r2SCAN+rVV10 predicts that Nb incorporated on the Cr sublattice in orthorhombic MgCoCrS4 in #74 (1 out of 4) has an energy of substitution of 0.62 eV.

HSE06 predicts that an ultrathin sheet of Zr3S2Se4 has an electron affinity χ of 4.96 eV.

r2SCAN gives neutral Ni on the Cu site in tetragonal Ni3CuAl2 in #123 (supercell size: 24 atoms) (remark: doubtful: the average over energy may be far from the value at the Fermi level itself, and can even change the other way) an electronic DOS in a window of about ±0.4 eV centered on the Fermi energy of 0.548 states/eV per atom.

MEAM (force field) gives monoclinic Mn2Fe in #12 a volume per atom of 12.2 Å^3/atom.

HSE06 gives tetragonal ordered ZnSn0.5Si0.5As2(100) surface in #121 (14.2 Å thick film) a theoretical energy band gap of 0.79 eV.

Experiment gives undoped LaNbO4 (monoclinic fergusonite, C2/c) a band gap of 4.35 eV (powder, UV-vis diffuse reflectance). LDA predicts that Hf incorporated on the Nb sublattice in fergusonite lanthanum niobate (1 out of 4) (remark: doubtful: the moment doesn't fit the electron count, so bands are partly filled on this k-mesh) has a theoretical maximum gap around the Fermi energy of 3.572 eV and a theoretical energy gap between occupied and unoccupied states of 0.000 eV.

r2SCAN+rVV10 predicts that W substituting for Mo in V5MoFe2 in I4/mmm (1 in 4) has an energy of substitution of 0.23 eV.

PBEsol predicts that MnPd12Au3 in P4/mmm has an electronic DOS in a window of about ±0.4 eV centered on the Fermi energy of 1.201 states/eV per atom and a largest local magnetic moment (spin contribution) of 3.907 μB.

r2SCAN+D3(BJ) gives hexagonal YPdZn(10-10) surface in #189 (18.7 Å thick film) a surface energy per unit area of 1.70 J m⁻².

mBEEF gives neutral Ga on the P site (site 1 of 2) in monoclinic ordered GaP0.5As0.25Sb0.25 in #6 (32-atom supercell, elemental reference states) (remark: doubtful: it includes the strain energy of another functional's geometry) an energy of formation of 1.90 eV.

HSE06 gives tetragonal BaSr2Zn(110) surface in #99 (11.4 Å thick film) a theoretical energy band gap of 0.00 eV.

HISS predicts that tetragonal VRh2Ga(100) surface in #139 (7.8 Å thick film) (remark: doubtful: it includes the strain energy of another functional's geometry) has a surface energy per unit area of 2.12 J m⁻².

r2SCAN gives a neutral Hf vacancy defect (site 4 of 4) in triclinic VHf4TaC6 in #1 (supercell size: 36 atoms) an electronic DOS in a window of about ±0.4 eV centered on the Fermi energy of 0.244 states/eV per atom.

r2SCAN gives the (100) surface of VRh8 in I4/mmm (8.0 Å film) a mean NN distance of 2.570 Å, a z_max − z_min of the slab's atomic positions of 6.553 Å and a shortest nearest-neighbor distance of 2.522 Å.

HSE06 gives Sn substituting for Sb in Y8GaSb3Te4 in R-3m (1 in 6) an electronic DOS in a window of about ±0.4 eV centered on the Fermi energy of 0.231 states/eV per atom.

r2SCAN+rVV10 predicts that an ultrathin sheet of rhombohedral CrMn3Te8 in #166 (2-layer slab) has a magnetic moment per atom of 0.97 μB/atom.

r2SCAN gives tetragonal WRh3Al2(101) surface in #123 (11.0 Å thick film) an electronic DOS in a window of about ±0.2 eV centered on the Fermi energy of 0.435 states/eV per atom.

PBEsol+DMFT gives Pd incorporated on the Hf sublattice in AlB2-type hafnium diboride in #191 (1 out of 8) a maximum dynamically screened moment of a d shell in the paramagnetic state of 0.025 μB and a max. d-shell μ_inst of 0.901 μB.

HSE06 gives tetragonal MnBiO4(110) surface in #141 (7.7 Å thick film) a largest local magnetic moment (spin contribution) of 2.618 μB.

PBEsol predicts that Zn substituting for Al in In3GaAl2Sb6 in P2 (1 in 4) has an energy of substitution of 0.41 eV.

v2-sregTM gives tetragonal Sc3Ru2Ni in #123 an electronic DOS in a window of about ±0.4 eV centered on the Fermi energy of 0.536 states/eV per atom.

LDA gives the (11-20) surface of Pt2NiCuAl6 in P3m1 (4.1 Å film) (remark: doubtful) an electronic DOS in a window of about ±0.2 eV centered on the Fermi energy of 0.457 states/eV per atom.

HSE06 gives monoclinic Mg2V3O8(100) surface in #12 (9.8 Å thick film) (remark: doubtful: the cell isn't fully relaxed) a magnetic moment per atom of 0.23 μB/atom.

HSE06 predicts that Ga incorporated on the Zn sublattice (site 3 of 3) in rhombohedral CdZn5Te6 in #146 (1 out of 20) (remark: doubtful) has a total magnetic moment per cell of 1 μB.